With PBE+D3, we obtain for Dy₄GaSbS₉ (space group Aea2) a volume of 21 Å³/atom. Experiment gives it a volume of 21.73 Å³/atom (293 K, diffraction).